First-principles data

We ran DFT (PBE) on TiSiC2 (P3m1) (at 6 GPa) and found that its static relative permittivity is 19.
When Mg2ZnO3 (Immm) (+1.5% biaxial strain in the (001) plane) is calculated with DFT (PBEsol), the static relative permittivity is 15.
We ran DFT (PBE) on zinc-blende ZnS (-2.4% biaxial strain in the (001) plane) and found that its static relative permittivity is 9. In the lab, unstrained ZnS (sphalerite, F-43m) shows a static permittivity of 8.3 (at 10^12 Hz).
When Cd4S3Se (Pm) is calculated with DFT (PBEsol) (remark: doubtful), the static relative permittivity is 10.
When ice VIII (water) is calculated with PBE+D3(BJ), the static relative permittivity is 5. When H2O (ice Ih, P63/mmc) is measured, the static permittivity is 94 (273 K).
When theta-aluminum oxide (-2% uniaxial strain along [001]) is calculated with DFT (PBEsol), the static relative permittivity is 9. Experiment gives unstrained Al2O3 (alumina) a static permittivity of 9.8 (at 100 MHz).
We ran DFT (PBE) on copper indium aluminum oxide (Cu2InAlO4) (P-3m1) (remark: doubtful) and found that its static relative permittivity is 10.
We ran DFT (PBEsol) on rubidium thorium fluoride (Rb2ThF6) (P-62m) and found that its static relative permittivity is 9.
We ran DFT (PBEsol) on strontium cadmium fluoride (SrCd3F8) (Pm-3m) (at 6 GPa) and found that its static relative permittivity is 7.
We ran DFT (PBEsol) on HfGe3O8 (Cmmm) and found that its static relative permittivity is 19.
We ran DFT (PBEsol) on wurtzite lithium fluoride and found that its static relative permittivity is 4. When LiF (Fm-3m) is measured, the static permittivity is 9 (298 K, dc).
We ran DFT (PBEsol) on sanmartinite (zinc tungstate) (+1.5% uniaxial strain along [100], other dimensions held) and found that its static relative permittivity is 19. When unstrained ZnWO4 (P2/c) is measured, the static permittivity is 15 (microwave permittivity).